beta-Bi2O3: theory against experiment

Band gap: calculated: DD-r2SCANH 2.98 eV; PW91 1.66 eV; QSGW with the vertex 3.55 eV; PBE 1.65 eV; TASK 2.85 eV; HSE06 2.68 eV; r2SCAN 2.09 eV; an optimally tuned hybrid with spin-orbit coupling 2.69 eV; LMBJ 2.71 eV; DD-r2SCANH with spin-orbit coupling 2.86 eV; PBEsol 1.35 eV; PBEsol+D3(BJ) 1.55 eV; mBJ 2.54 eV; GW (G0W0 from r2SCAN) 2.93 eV | experiment: 2.58 eV (β, tetragonal)
Lattice constant c: calculated: r2SCAN 5.626 Å; PBEsol 5.55 Å; HSE06 5.666 Å | experiment: 5.631 Å (β); 5.634 Å (β, metastable phase); 5.636 Å (diffraction); 5.659 Å (diffraction)
Volume: calculated: PBEsol 16.75 Å³/atom; HSE06 17.72 Å³/atom; MACE-MPA-0+D3(BJ) (machine-learned potential) 17.36 Å³/atom; PET-OMat-S (machine-learned potential) 18.66 Å³/atom; PBE 18.75 Å³/atom; PET-MAD-S 1.6+D3(BJ) (machine-learned potential) 16.91 Å³/atom; PET-OMAD-S (machine-learned potential) 16.72 Å³/atom; HSEsol 16.64 Å³/atom; MACE-MPA-0 (machine-learned potential) 18.96 Å³/atom; r2SCAN+rVV10 16.73 Å³/atom; r2SCAN 17.37 Å³/atom; SevenNet-l3i5 (machine-learned potential) 18.5 Å³/atom; PET-OMat-S+D3(BJ) (machine-learned potential) 16.89 Å³/atom; r2SCANh 17.28 Å³/atom | experiment: 16.91 Å³/atom (diffraction); 16.88 Å³/atom (diffraction)